Computed values

According to DFT (PBE), LuTaO4 (space group I41/amd) has an incompressibility of 135 GPa.
At the PET-MAD-S 1.6 (machine-learned potential) level, IrPd2PtSi4 (space group Pm) shows an incompressibility of 163 GPa.
According to PET-OMAD-S (machine-learned potential), Al5As2GaP4 (space group Pm) has an incompressibility of 77 GPa.
At the DFT (PBEsol) level, AlAuCu2 (space group Pmmm) shows an incompressibility of 150 GPa.
At the rev-vdW-DF2 level, Br2ClCsSr (space group Pm) shows an incompressibility of 20 GPa.
According to DFT (PBE), Cs2LaYZn2Te6 (space group C2/m) has an incompressibility of 16 GPa.
According to SevenNet-l3i5+D3(BJ) (machine-learned potential), ordered W0.75Mo0.25S1.5Se0.5 (space group Cm) has an incompressibility of 62 GPa.
At the GFN1-xTB (tight binding) level, ordered In0.5Al0.5P (space group Cm) shows an incompressibility of 69 GPa.
At the PET-OMAD-S+D3(BJ) (machine-learned potential) level, ordered W0.5Mo0.5Te1.25Se0.75 (space group Cm) shows an incompressibility of 68 GPa.
According to r2SCAN meta-GGA, ordered Sn0.5Ge0.5O2 (space group Cmmm) has an incompressibility of 230 GPa.
According to DFT (PBE), Cd6S3Se2Te (space group P31m) has an incompressibility of 46 GPa.
At the MACE-MPA-0 (machine-learned potential) level, AlGaInLi3O6 (space group Cm) shows an incompressibility of 115 GPa.
At the PET-MAD-S 1.6 (machine-learned potential) level, Au3CuSn4 (space group C2/m) shows an incompressibility of 80 GPa.
At the DFT-LDA level, Ca3NSi (space group Pm-3m) shows an incompressibility of 68 GPa.
According to PET-MAD-S 1.6 (machine-learned potential), PdSSe (space group P2_1/c) (remark: doubtful: it relaxed to a cell whose proportions differ from the given one's by over 8%) has an incompressibility of 31 GPa.
According to PET-OMAD-S (machine-learned potential), AlInNSb (space group R3m) has an incompressibility of 70 GPa.
At the SevenNet-l3i5 (machine-learned potential) level, ordered Mg0.75Zn0.25S (space group Pm-3m) shows an incompressibility of 75 GPa.
According to SevenNet-0 (machine-learned potential), Pb3S3SeSn3Te2 (space group Cm) has an incompressibility of 30 GPa.
At the DFT (PBE) level, GaAs (gallium arsenide) shows an incompressibility of 61 GPa. Measurements on GaAs (F-43m) find a bulk modulus of 74.8 GPa (zincblende).
According to MACE-MPA-0+D3(BJ) (machine-learned potential), ordered Al0.25Ga0.75Sb0.25As0.75 (space group R3m) has an incompressibility of 67 GPa.
According to PET-OMat-S (machine-learned potential), ordered Al1.5In4.5S7 (space group Pm) has an incompressibility of 32 GPa.
At the SevenNet-0 (machine-learned potential) level, MoSi6W2 (space group C2/m) shows an incompressibility of 215 GPa.
At the PET-OMat-S (machine-learned potential) level, 3C-silicon carbide shows an incompressibility of 211 GPa. When it is measured, the bulk modulus is 220 GPa (β).
According to PBE+D3(BJ), Pt2SSeTe2 (space group Pm) has an incompressibility of 76 GPa.
At the SevenNet-l3i5 (machine-learned potential) level, CoFe2Ni (space group Pmmm) shows an incompressibility of 220 GPa.
According to DFT (PBEsol), SrZrO3 (space group P4/mbm) has an incompressibility of 155 GPa. In the lab, SrZrO3 (Pnma) shows a bulk modulus of 157 GPa (powder, quoted from McKnight et al. and Knight and Bull).
At the DFT (PBEsol) level, Al5Ni4Pt (space group P4/mmm) shows an incompressibility of 179 GPa.
At the SevenNet-l3i5 (machine-learned potential) level, InTaO2S2 (space group Cmmm) shows an incompressibility of 101 GPa.
According to PET-MAD-S 1.6 (machine-learned potential), K2PbSiTe4 (space group C2/m) has an incompressibility of 28 GPa.
According to DFT-LDA, CsRbAgSbCl6 (space group F-43m) has an incompressibility of 38 GPa.
At the DFT (PBEsol) level, Ge2LaNbO8 (space group I-4m2) shows an incompressibility of 174 GPa.
According to DFT (PBE), Na2BiSbO6 (space group R3) has an incompressibility of 64 GPa.